DFT results

Compound; Space group; Theory; Volume [Å³/atom]; expt.
HfIrGe; Pnma; GGA-PBEsol; 16.2; -
Cd3SeS2; Fdd2; r2SCAN+rVV10; 26.1; -
B20 RuGe; P213; r2SCANh; 14.1; -
Sc6Ru5Zn; Immm; r2SCAN meta-GGA; 16.6; -
AlB2-type NbB2; P6/mmm; r2SCAN meta-GGA; 9.2; -
Mg3CdS4; Cmmm; r2SCAN+rVV10; 18.1; -
KAg7Cd4Ge4S16; P1; r2SCAN meta-GGA; 23.5; -
MnTi2O4; Pnnm; r2SCAN meta-GGA; 11.2; -
UNiIr2; P4/mmm; r2SCAN meta-GGA; 15.6; -
Ta6Nb3Te2S3; P21/m; r2SCAN meta-GGA; 19.1; -
ScPt2In2; P-3m1; r2SCAN+rVV10; 19.8; -
CaB2C6; Fmm2; r2SCAN meta-GGA; 11.4; -
TlZnScS3; Cmcm; r2SCAN+rVV10; 22.1; -
anhydrous zinc sulfate; I-4; HSE06 hybrid DFT; 15.9; ZnSO4 (Pnma): volume = 11.55 Å³/atom (diffraction)
NaGdMgWO6; P21; r2SCAN+U; 11.6; -
D022 NbPd3; -; r2SCAN meta-GGA; 15.3; volume = 14.90 Å³/atom (diffraction)
wolframite-type scandium orthotantalate; -; r2SCAN meta-GGA; 11.6; -
Ba3PdSb2; Pnma; r2SCAN+rVV10; 35.8; -
Fe5Ni4; I4/mmm; r2SCAN meta-GGA; 11.2; -
LiGd4Pd2Sb; I4/mcm; r2SCAN meta-GGA; 25.0; -
Mn2FeZnN; P4/mmm; r2SCAN meta-GGA; 11.8; -
Zr2SiN; P63/mmc; r2SCANh; 15.4; -
CuGeSbSe; R3m; r2SCAN meta-GGA; 24.4; -
Pd72CuSi23; P1; r2SCAN meta-GGA; 14.5; -